Calculated properties

B2 iron rhodium [Pm-3m] by PET-OMat-S (machine-learned potential) -> average volume per atom 13.5 Å³ per atom; vs lab value: volume 13.41 Å³/atom (diffraction)
Ge3Si3N8 [Imm2], (001) biaxial strain, ε = -1.5% by PBEsol -> longest Ge–neighbour distance in the first coordination sphere 2.015 Å, strain component in the direction normal to (001) 1.210 %
HgBr [I4/mmm] by HSE06@PBE -> theoretical energy band gap 2.71 eV
zinc-blende SiGe by PBEsol -> theoretical Eg (direct) 1.642 eV
CoNi4Si10 [C2/m], +0.5% biaxial strain in the (001) plane by PBE -> theoretical energy band gap 0.00 eV
zircon-type YAsO4 [I41/amd] by PBE -> average volume per atom 13.5 Å³ per atom; vs lab value: volume 12.40 Å³/atom (diffraction)
hafnium tungsten titanium oxide HfWTi2O8 [Imm2] by WC (remark: doubtful: the average over energy may be far from the value at the Fermi level itself, and can even change the other way) -> N(E) within ~0.4 eV of EF 0.460 states/eV per atom, spin polarization near the Fermi level 35.10 %
manganese cobalt nickel silicide MnCoNiSi [F-43m] by r²SCAN -> N(E) within ~0.2 eV of EF 0.348 states/eV per atom, mean Fermi velocity ⟨vF⟩ 5.232 10⁵ m/s, spin polarization near the Fermi level -7.66 %, maximum atom-resolved spin moment 3.655 μB
CsSrBr3 (cesium strontium bromide) [P1], pressurized to 1 GPa by PBE+D3(BJ) -> me* 0.36 m₀
intermetallic Ni4Au5Sn3 [P3m1] by PBEsol -> average volume per atom 16.0 Å³ per atom
intermetallic CoPtCu [I4mm] by PBE -> unscreened plasma frequency along c 5.592 eV, product of resistivity and electron mean free path, averaged over directions 7.526 10⁻¹⁶ Ω m², resistivity–mean free path product in the basal plane 6.722 10⁻¹⁶ Ω m², out-of-plane (c-axis) ρλ product 9.893 10⁻¹⁶ Ω m²
cubic aluminum phosphide by PET-MAD-S 1.6 (machine-learned potential) (remark: without LO-TO splitting) -> maximum zone-center phonon frequency (no LO-TO splitting) 434 cm-1; vs lab value: zone-centre TO phonon 54.5 meV (zincblende)
sodium potassium aluminum fluoride Na2KAlF6 [Fm-3m] by PBEsol -> average volume per atom 15.1 Å³ per atom
Cs2MnCoF6 [P4/mmm] by PBE+U -> E_form -2.80 eV atom⁻¹
barium rhodium silver arsenide BaRhAgAs2 [I-4m2], (001) biaxial strain, ε = -1.5% by PBE -> N(E) within ~0.2 eV of EF 0.798 states/eV per atom, E_strained − E_unstrained 1.922 meV/atom, average in-plane stress (tensile positive) -0.863 GPa
CaO (calcium oxide), (001) biaxial strain, ε = +1% by WC -> average volume per atom 13.8 Å³ per atom; vs lab value: unstrained CaO (Fm-3m): volume 13.97 Å³/atom (293 K, diffraction)